Simulation summary

Compound & Space group & Case & Method & Remark & Result & experiment \\
\hline
Gd$_{3}$O$_{3}$Sb & No. 12 & at 10 GPa & PBEsol & not the ground state & highest spin magnetic moment among all atomic sites 6.817 μB & - \\
GaMnNO & No. 29 & - & AM05 & not the ground state & highest spin magnetic moment among all atomic sites 4.270 μB; median optical transition energy 5.712 eV & - \\
CrNaTe$_{2}$ & No. 166 & - & PBEsol & - & highest spin magnetic moment among all atomic sites 3.066 μB & - \\
ordered WVSe$_{1.5}$Te$_{2.5}$ & No. 156 & - & HSEsol & - & highest spin magnetic moment among all atomic sites 1.353 μB & - \\
Mo$_{2}$O$_{7}$Y$_{2}$ & No. 227 & at 15 GPa & HSE06 & - & highest spin magnetic moment among all atomic sites 1.779 μB & - \\
FeKSe$_{2}$ & No. 15 & +1.5% biaxial strain in the (001) plane & AM05 & - & highest spin magnetic moment among all atomic sites 2.975 μB & unstrained FeKSe2 (C2/c): ordered moment = 3 μB (powder, for Fe, neutron diffraction) \\
CaLa$_{2}$MnO$_{6}$ & No. 148 & - & B3LYP & - & highest spin magnetic moment among all atomic sites 2.681 μB & - \\
post-perovskite Mn2O3 & Cmcm & - & MS0 & - & highest spin magnetic moment among all atomic sites 4.462 μB & Mn2O3 (Pbca): ordered moment = 3.3 μB (for Mn, 2 K, neutron powder diffraction) \\